triclinic BaLa$_{7}$Y$_{24}$O$_{48}$ (space group P$\bar{1}$) by HSE06 (remark: the magnetic order is undecided) → magnetic moment per atom 0.01 μB/atom
monoclinic KYMnWO$_{6}$ (space group P2$_{1}$) by r²SCAN+U → E$_{form}$ -2.69 eV per atom
Mg4TeSe3 (space group Pmn21) by r²SCAN+rVV10 → density 3.46 g cm⁻³, signed distance to the hull of all other phases (positive above) 22 meV atom⁻¹, E$_{coh}$ 3.57 eV per atom
rhombohedral KScO$_{2}$ (space group R$\bar{3}$m) by r²SCAN+rVV10 → magnetic moment per atom 0.00 μB/atom
trigonal Ba$_{3}$P$_{6}$O$_{6}$N$_{8}$ (space group P$\bar{3}$) by r²SCAN+rVV10 → modulus of elasticity in shear 61 GPa, Young's modulus 153 GPa
monoclinic La$_{4}$Al$_{6}$O$_{15}$ (space group C2/c), (100) face by r²SCAN → γ$_{surf}$ 1.13 J m-2
orthorhombic UCrC$_{2}$ (space group Pnma), (111) face by r²SCAN → work function 3.54 eV
tetragonal TaVO$_{4}$ (space group I4$_{1}$md) by r²SCAN → bulk modulus B$_{0}$ 232 GPa
rhombohedral Ca$_{4}$IrO$_{6}$ (space group R$\bar{3}$c) by r²SCAN → atomic volume 12.7 Å^3/atom; vs observed: volume = 12.59 Å³/atom (293 K, diffraction)
monoclinic Nb$_{3}$SeS$_{3}$ (space group P2$_{1}$/m) by r²SCAN+rVV10 → density 5.47 g cm⁻³, signed distance to the hull of all other phases (positive above) -3 meV atom⁻¹, E$_{coh}$ 5.86 eV per atom, electronic DOS g(E$_{F}$) 0.42 per eV per atom
cubic Ti$_{3}$Zn$_{3}$N (space group Fd$\bar{3}$m), (111) face by r²SCAN (remark: on the Zn side of (111), next to Ti and Zn) → adsorption energy ΔE$_{ads}$ of H$_{2}$ dissociated into neighboring fragments, calculated with r2SCAN -1.47 eV
spinel LiTi2O4 (space group Fd-3m), (100) surface, sites: 1 by RPA, on RPBE's structures → H adsorption energy (RPA) -0.14 eV
rhombohedral BeNi$_{7}$C$_{32}$O$_{32}$ (space group R3) by HSE06 → calculated minimum vertical gap between the valence and conduction bands 2.15 eV
monoclinic NiWO$_{4}$, neutral O vacancy defect, O-rich by r²SCANh → ΔE$_{f}$ 5.33 eV
tetragonal Cu$_{16}$Zn$_{8}$Ge$_{7}$SiS$_{32}$ (space group P$\bar{4}$2m), (111) face by r²SCAN (remark: may be polar) → γ$_{surf}$ 0.59 J m-2
hexagonal BaSm$_{4}$Si$_{3}$O$_{12}$Se (space group P$\bar{6}$) by r²SCAN (remark: 4f moments left out) → magnetic moment per atom 0.00 μB/atom
tetragonal ThTc$_{2}$Si$_{2}$ (space group I4/mmm), (001) face, slab: large by r²SCAN → E$_{ads}$(H) from r2SCAN -0.39 eV, E$_{ads}$(S) from r2SCAN -2.01 eV, E$_{ads}$(H) − E$_{ads}$(S) (r2SCAN) 1.62 eV
tetragonal SrCaSb (space group I4/mmm) by r²SCAN+rVV10 → E$_{form}$ -1.12 eV per atom
hexagonal YZnSn (space group P6$_{3}$/mmc) by r²SCAN+rVV10 → bulk modulus B$_{0}$ 73 GPa
cubic InN, no spin by r²SCAN+rVV10 → density 6.91 g cm⁻³, E$_{coh}$ 3.86 eV per atom, electronic DOS g(E$_{F}$) 0.002 per eV per atom; vs observed: InN (P63mc): cohesive energy = 3.86 eV per atom (heats of formation); InN (cubic, F-43m): density = 6.97 g/cm³ (X-ray)
cubic Rb$_{2}$LiYI$_{6}$ (space group Fm$\bar{3}$m) by r²SCAN → magnetic moment per atom 0.00 μB/atom
olivine-type Mn$_{2}$GeSe$_{4}$ by r²SCAN+rVV10 → magnetic moment per atom 0.00 μB/atom
monoclinic Ba$_{2}$Mg$_{3}$Si$_{4}$ (space group C2/m) by r²SCAN → modulus of elasticity in shear 36 GPa, Young's modulus 87 GPa
orthorhombic Zr$_{23}$RuN$_{12}$ (space group Pmm2) by r²SCAN → magnetic moment per atom 0.00 μB/atom
trigonal Zr$_{3}$C$_{2}$N (space group P$\bar{3}$m1), P at an interstitial site by r²SCAN (remark: with one N atom pushed out of its site) → E$_{b}$ of one added P atom -5.24 eV, excess volume of the cell with one added P atom over the pristine cell 20.9 Å3
cubic InGe$_{7}$F$_{32}$ (space group I$\bar{4}$3m) by optB86b-vdW → atomic volume 15.8 Å^3/atom
NiGa7Al24N32 (space group Cm) by r²SCAN (remark: the magnetic order is undecided) → maximum atomic magnetic moment μ$_{max}$ 1.72 μ_B, magnetisation μ$_{0M}$ 0.05 T, energy advantage of parallel spin alignment over the best alternative arrangement 0.0 meV per magnetic atom
orthorhombic Mg$_{5}$ZrPd$_{6}$ (space group Immm), (100) face by r²SCAN → work function 4.09 eV
monoclinic U$_{2}$V$_{2}$O$_{11}$ (space group P2$_{1}$/c) by HSE06 → calculated energy gap 4.39 eV
orthorhombic Sc$_{5}$As$_{2}$Te (space group Pnma) by r²SCAN+rVV10 → modulus of elasticity in shear 42 GPa, Young's modulus 108 GPa
Cs7CaHg4Ge4Te16 (space group P1) by HSEsol → E$_{form}$ -0.63 eV per atom
orthorhombic Ca$_{3}$Ni$_{4}$As$_{4}$ (space group Immm), (001) face, slab: large by r²SCAN → E$_{ads}$(C) from r2SCAN 2.937 eV